## In2TeSe [R3m, #160]
MACE-MPA-0+D3(BJ) (machine-learned potential) results
V/N: 32 Å³/atom

## Mg2GeSe4 [C2, #5]
PET-OMat-S (machine-learned potential) results
V/N: 27 Å³/atom

## ScCu2N2I [P-6m2, #187]
GGA-PBEsol results
V/N: 14 Å³/atom

## SrCu2O2 [I4_1/amd, #141]
rigid-ion Morse (force field) results
remark: doubtful: it relaxed to a cell whose proportions differ from the given one's by over 8%
V/N: 14 Å³/atom

## HfZrSi2O8 [P2, #3]
GGA-PBEsol results
V/N: 11 Å³/atom

## Mg3Cd3Te5Se [Cm, #8]
r2SCAN+D4 results
V/N: 33 Å³/atom

## orthorhombic Sb2Se3
rev-vdW-DF2 results
V/N: 27 Å³/atom
measured: volume 26.92 Å³/atom (diffraction)

## HfSi2 [Fddd, #70]
GGA-PBEsol results
V/N: 16 Å³/atom
measured: HfSi2 (Cmcm): volume 16.23 Å³/atom (diffraction)

## HfWO4 [Pmmm, #47]
GGA-PBEsol results
V/N: 12 Å³/atom

## HfTaC2 [R-3m, #166]
GGA-PBE results
V/N: 12 Å³/atom

## AlGaP2 [P-4m2, #115]
GGA-PBE results
V/N: 21 Å³/atom

## K2PdBr3Cl [Amm2, #38]
GGA-PBEsol results
V/N: 32 Å³/atom

## Ir
r²SCAN results
V/N: 14 Å³/atom
measured: volume 14.15 Å³/atom (diffraction)

## W2TaMo [Ama2, #40]
GGA-PBEsol results
V/N: 16 Å³/atom

## SnSi2C3 [P3m1, #156]
GGA-PBEsol results
V/N: 12 Å³/atom

## Co3NiSi8 [Pm-3m, #221]
PET-OMat-S (machine-learned potential) results
V/N: 13 Å³/atom

## 2H beta-GaSe
PET-OMat-S+D3(BJ) (machine-learned potential) results
V/N: 25 Å³/atom
measured: volume 24.24 Å³/atom (diffraction)

## MgZnO2 [R-3m, #166]
MACE-MPA-0 (machine-learned potential) results
V/N: 10 Å³/atom

## ScAlN2 [P-4m2, #115]
PET-OMat-S (machine-learned potential) results
V/N: 13 Å³/atom

## Cd2MgZnTe4 [I-4, #82]
GGA-PBE results
V/N: 34 Å³/atom

## FeNiB2 [Amm2, #38]
GGA-PBEsol results
V/N: 8 Å³/atom

## K4Sn3Si9P12 [Pm, #6]
GGA-PBE results
V/N: 25 Å³/atom

## CsGaS2-mC16
PET-OMat-S (machine-learned potential) results
V/N: 33 Å³/atom
measured: volume 30.83 Å³/atom (diffraction)

## MnBi [P6_3/mmc, #194]
WC results
V/N: 22 Å³/atom
measured: volume 24.50 Å³/atom (diffraction)

## In4ScAlN6 [Cm, #8]
GGA-PBE results
V/N: 15 Å³/atom

## ZrTiSi4 [Amm2]
PET-OMAD-S (machine-learned potential) results
V/N: 15 Å³/atom

## Zr3TiCo4Sb4 [P-43m, #215]
PET-OMat-S (machine-learned potential) results
V/N: 18 Å³/atom

## Ag
GGA-PBEsol results
V/N: 17 Å³/atom
measured: volume 16.87 Å³/atom (diffraction)

## Ge2N2O [Imm2, #44]
PBE+D3(BJ) results
V/N: 14 Å³/atom
measured: Ge2N2O (Cmc21): volume 13.68 Å³/atom (diffraction)

## Cs4SnGeCl12 [R-3m, #166]
PET-OMAD-S (machine-learned potential) results
V/N: 30 Å³/atom

## ZrHfGe2Si2 [C2, #5]
r²SCAN results
V/N: 17 Å³/atom

## SmPtSi3 [Fmm2, #42]
GGA-PBE results
remark: doubtful: the pseudopotential, basis or grid may have caused an error
V/N: 18 Å³/atom